Calculated properties

r2SCAN meta-GGA run on PtV4N3 (P6_3/mmc), no spin finished: bulk modulus B = 306 GPa
r2SCAN meta-GGA run on Ta30Ir7Cu3 (Pmmm) finished: bulk modulus B = 239 GPa
r2SCAN+rVV10 run on KSnAs (P63mc) finished: bulk modulus B = 31 GPa
r2SCAN meta-GGA run on TaFe3 (Cmcm) finished: bulk modulus B = 188 GPa
r2SCAN+U+rVV10 run on MoOBr2 (C2/c) finished: bulk modulus B = 46 GPa
r2SCAN meta-GGA run on Hf2TcPd (Fm-3m) finished: bulk modulus B = 182 GPa
r2SCAN meta-GGA run on Al2S3 (Cc) finished: bulk modulus B = 36 GPa
r2SCAN meta-GGA run on Ho2Ir6B (Fm-3m) finished: bulk modulus B = 246 GPa
r2SCAN meta-GGA run on ScMo3Mn2Ru6Ga4 (R-3m) finished: bulk modulus B = 210 GPa
r2SCAN+U run on Mg4CdZnNiO7 (R3m) finished: bulk modulus B = 172 GPa
r2SCAN meta-GGA run on BaIrO4 (Pm) finished: bulk modulus B = 80 GPa
r2SCAN meta-GGA run on SbF3 (Ama2) finished: bulk modulus B = 18 GPa
r2SCAN meta-GGA run on Nb3MnC (Cm) finished: bulk modulus B = 146 GPa
r2SCAN meta-GGA run on Ti7V6N12 (R-3) finished: bulk modulus B = 226 GPa
r2SCAN meta-GGA run on SnRu7O16 (Cmmm) finished: bulk modulus B = 253 GPa
r2SCAN+rVV10 run on hexagonal NiSe (P6_3/mmc) finished: bulk modulus B = 101 GPa
r2SCAN meta-GGA run on Hf2TiNbGa2 (Pmc2_1) finished: bulk modulus B = 133 GPa
r2SCAN meta-GGA run on NiAs-type CoSb finished: bulk modulus B = 112 GPa
r2SCAN meta-GGA run on Zn2V2O7 (P-1) finished: bulk modulus B = 108 GPa; vs expt.: Zn2V2O7 (C2/c): bulk modulus = 58 GPa (powder, synchrotron XRD under pressure)
r2SCAN meta-GGA run on KAuO2 (Pmmm) finished: bulk modulus B = 57 GPa
r2SCAN meta-GGA run on ZnHf2O5 (Cc) finished: bulk modulus B = 153 GPa
r2SCAN meta-GGA run on VMoAlGe3 (C2) finished: bulk modulus B = 147 GPa
r2SCAN meta-GGA run on Ti2FeZn3 (P6_3/mmc) finished: bulk modulus B = 120 GPa
r2SCAN meta-GGA run on GaGe2As (Pmn2_1) finished: bulk modulus B = 70 GPa
DFT (PBEsol) run on Ti2VGa (Cmcm) finished: bulk modulus B = 142 GPa
r2SCAN meta-GGA run on FeGa (Pnma) finished: bulk modulus B = 123 GPa
r2SCAN meta-GGA run on HfZr8Os3B12 (Pmm2) finished: bulk modulus B = 238 GPa
r2SCAN meta-GGA run on Co2TiIn (P6_3/mmc) finished: bulk modulus B = 142 GPa
r2SCAN meta-GGA run on Mo2N (I4_1/amd) finished: bulk modulus B = 320 GPa; vs expt.: Mo2N (phase not stated): bulk modulus = 301 GPa
r2SCAN meta-GGA run on Mn2AlC (P6_3/mmc) finished: bulk modulus B = 166 GPa
r2SCAN meta-GGA run on CrSn (R3) finished: bulk modulus B = 64 GPa
r2SCAN+rVV10 run on ZnSn2Sb2 (Imma) finished: bulk modulus B = 49 GPa